DFT results

When a neutral N interstitial in Ti4P3 (I-43d) (28-atom cell, P-rich) is calculated with r2SCAN+rVV10, the defect formation energy is 1.04 eV.

We ran r2SCAN on the (10-10) surface plane of Ta$_2$NbP$_3$ (R32, No. 155) (9.9 Å thick layer) and found that its work function is 4.11 eV.

We ran r2SCAN on the (10-10) surface plane of Ti$_2$Si (P-62m, No. 189) (11.8 Å thick layer) and found that its density of states within about 0.2 eV of the Fermi level is 0.846 states/eV per atom.

We ran r2SCAN on Cr2Pd2AgAu3 (Fmmm) and found that its density is 13.04 g/cm³, its mean distance to the nearest neighbour is 2.830 Å, its lattice constant a is 7.935 Å, its lattice constant b is 8.074 Å, its lattice constant c is 8.075 Å and its mean distance from Au to its 12 nearest neighbours is 2.838 Å.

When CdIn4Sn4 (Cm) is calculated with PBEsol, the mean distance from Sn to its 12 nearest neighbours is 3.305 Å.

When Mn$_4$FePtNi$_4$ (P4mm, No. 99) is calculated with HSE06, the computed band gap is 0.00 eV.

When SrFeCoSi$_2$ (I-4m2, No. 119) is calculated with r2SCAN, the elastic constant C33 is 81.48 GPa, the elastic constant C44 is 73.32 GPa, the Poisson's ratio (Hill average) is 0.162, the longitudinal speed of sound in a polycrystal is 5.759 km/s, the transverse speed of sound in a polycrystal is 3.656 km/s and the elastic Debye temperature is 468.1 K.

When the (10-10) CePd2In surface (P63/mmc) (slab thickness = 8.0 Å) is calculated with PBEsol, the density of states within about 0.2 eV of the Fermi level is 2.374 states/eV per atom, the spin polarisation near the Fermi level is 63.30 % and the largest spin moment on one atom is 0.890 μB.

We ran r2SCAN+D3(BJ)-ATM+SOC on an antimony substitutional on selenium (SbSe) (site 1 of 7) in TaMo$_3$Se$_7$Te (P1, No. 1) (1 out of 14) and found that its density of states within about 0.4 eV of the Fermi level is 0.457 states/eV per atom.

When a molybdenum substitutional on iron (MoFe) (next to 2 Fe and 6 Si) in Fe$_2$Si (P-3m1, No. 164) (1 out of 24) is calculated with BEEF-vdW, the density of states within about 0.4 eV of the Fermi level is 0.723 states/eV per atom, the spin polarisation near the Fermi level is 12.42 %, the net spin moment of the cell is 26.27 μB and the largest spin moment on one atom is 2.599 μB.

When CaLaN$_4$ (C2, No. 5) is calculated with HSE06, the density of states within about 0.4 eV of the Fermi level is 0.366 states/eV per atom.

We ran r2SCAN on the (010) surface plane of CuPS (Pnma, No. 62) (7.1 Å thick layer) (remark: doubtful: the gap is so narrow that the bands may be crossed or inverted) and found that its computed band gap is 0.07 eV.

We ran SevenNet-0 (machine-learned potential) on BaCaCdPBi (Cmc21) and found that its elastic Debye temperature is 132.2 K.

We ran LDA on Ir$_2$ZnGa (P4/mmm, No. 123) and found that its density of states within about 0.2 eV of the Fermi level is 0.220 states/eV per atom and its mean Fermi velocity is 9.826 10⁵ m/s.

When the (100) surface plane of Rh$_2$Ge (Pnma, No. 62) (8.1 Å thick layer) is calculated with HISS, the computed band gap is 0.00 eV.

We ran PBEsol+DMFT on a copper substitutional on aluminum (CuAl) (next to 6 Al and 8 Ru) in Ru$_2$Al$_3$ (I4/mmm, No. 139) (1 out of 15) and found that its largest lasting moment of a d shell in the paramagnet is 0.014 μB and its largest instantaneous moment of a d shell is 1.382 μB.

We ran GW (G0W0 from r2SCAN) on a carbon substitutional on nitrogen (CN) in BaZrN$_2$ (I-42d, No. 122) (dopant: C, 6.25%) and found that its computed widest gap near the Fermi level is 1.473 eV and its computed gap between filled and empty levels is 0.663 eV. In the lab, undoped BaZrN2 (P4/nmm) shows a band gap of 1.97 eV (polycrystal, optical absorption edge).

When a neutral Hf vacancy (site 2 of 3) in Hf3ZrSe7Te (P3m1) (36-atom cell) is calculated with rev-vdW-DF2, the density of states within about 0.4 eV of the Fermi level is 0.362 states/eV per atom.

We ran rMS-RPBEl on a nitrogen substitutional on carbon (N$_\text{C}$) (next to 6 V) in VTaCSi (P-3m1, No. 164) (1 out of 8) and found that its density of states within about 0.4 eV of the Fermi level is 0.455 states/eV per atom.

We ran PET-OMat-S (machine-learned potential) on a vanadium substitutional on aluminum in w-AlN (1 out of 36) and found that its substitution energy is 2.31 eV.

When GaAl3SbPAs2 (Amm2) is calculated with vdW-DF3-opt2, the energy of formation is -0.38 eV/atom.

We ran r2SCAN on NaLiMnI$_2$Br$_2$ (C2, No. 5) (remark: doubtful: the cell and its end members may not have kept one structure) and found that its energy of mixing from NaLiMnI4 and NaLiMnBr4 in the I-4 structure is -3.076 meV/atom.

We ran r2SCAN on the (11-20) surface of SrNiSi2 (R3m) (5.8 Å film) and found that its mean distance to the nearest neighbour is 2.484 Å, its distance between the film's outermost nuclei is 4.569 Å and its shortest distance between two atoms is 2.269 Å.

We ran BEEF-vdW on the (11-20) surface plane of Ga$_4$N$_3$P (R3m, No. 160) (6.7 Å thick layer) and found that its ionization energy is 5.45 eV.

When the (100) surface of HfPtNiZn (I-4m2) (7.9 Å film) is calculated with PET-OMat-S (machine-learned potential), the surface energy is 1.69 J/m2.

We ran LDA on Cr substituting for Nb in β-Nb2C (P-31m) (1 in 18) (remark: doubtful: it includes the strain energy of another functional's geometry) and found that its substitution energy is 1.14 eV.

When MgMnIn$_4$Se$_7$S (Cm, No. 8) is calculated with PBEsol+DMFT, the largest lasting moment of a d shell in the paramagnet is 4.445 μB and the largest instantaneous moment of a d shell is 4.493 μB.

When TiSnS3Se (Imm2) is calculated with HLE17, the density of states within about 0.4 eV of the Fermi level is 0.179 states/eV per atom.

We ran PBEsol on a palladium substitutional on arsenic (PdAs) (6-fold site) in As$_2$Se$_3$ (C2/m, No. 12) (1 out of 12) (remark: doubtful) and found that its net spin moment of the cell is 0.000 μB and its largest spin moment on one atom is 0.000 μB.

We ran SevenNet-0 (machine-learned potential) on the (010) surface of ZrTaW2C4 (P21/m) (7.8 Å film) and found that its surface energy is 2.38 J/m2.

We ran PET-MAD-S 1.6 (machine-learned potential) on alpha-GeS (remark: doubtful: it includes the strain energy of another functional's geometry) and found that its energy of formation is -0.27 eV/atom. Experimentally, it has a formation enthalpy of -69 kJ/mol (298 K).

When the neutral zinc vacancy (VZn) in Cu$_3$Zn (C2/m, No. 12) (simulation box of 32 atoms) is calculated with LDA, the density of states within about 0.4 eV of the Fermi level is 0.275 states/eV per atom.